Computed values

According to r2SCAN, Li2CaGeO4 (Pmn21, no. 31) has an average volume per atom of 11 Å³/atom. In experiments on Li2CaGeO4 (I-42m), the volume is 10.89 Å³/atom (diffraction).
According to derived from perturbation theory for the dielectric response (r²SCAN), PdTeO3 (C2/m, no. 12) has a birefringence in the layer plane of 0.283.
According to r²SCAN+rVV10, BiSeI (Pmmn, no. 59) has a lowest optical phonon frequency ω_opt(Γ) of 15 1/cm and an ω_max(Γ) with LO–TO splitting of 164 1/cm.
At the HSE06 level, MgP4 (P21/c) shows a theoretical band gap of 1.2 eV.
At the r2SCAN level, RbBH4 (F-43m, no. 216) shows a ρ of 1.72 g/cm3, a decomposition energy (negative if stable) of 19 meV/atom and an E_coh of 3.15 eV/atom. Measurements on RbBH4 (cubic, Fm-3m) find a density of 1.92 g/cm³.
According to HSE06, RbNaAl2Te4 (I422) has a theoretical band gap of 2.3 eV.
According to a calculation of effective masses (r²SCAN on HSE06's structure, without spin-orbit coupling), the potassium niobium nitride KNbN2 (Pbca, no. 61) has a magnitude of the exchange splitting of the valence band edge of 0.00 eV.
At the r²SCAN+rVV10 level, Mo4O11I2 (C2, no. 5) shows an average volume per atom of 17 Å³/atom.
According to r2SCAN, KSm2Hg2Tl intermetallic (P4/mmm, no. 123) has an average volume per atom of 30 Å³/atom.
According to r2SCAN, BeB2C2 (P63/mmc, no. 194) has a theoretical direct band gap of 1.13 eV.
According to PBEsol, the aluminum thorium bromide AlTh3Br3 (Pm-3m, no. 221) has an average volume per atom of 30 Å³/atom.
According to r2SCAN, NbP3O10 (P1, no. 1) (remark: without LO-TO splitting) has a highest phonon wavenumber at q = 0 (without LO–TO splitting) of 1448 1/cm.